Calculated properties

Calculations on Mg2Zn2SnSiO8 in No. 12 with SevenNet-l3i5 (machine-learned potential) yield a volume of 11.0 Å³ per atom.
Calculations on TiO2 (titanium(IV) oxide) in No. 33 (uniaxially strained by -1% along [010]) with DFT-r2SCAN yield a volume of 24.2 Å³ per atom. In experiments on unstrained TiO2 (P42/mnm), the volume is 10.41 Å³/atom (diffraction).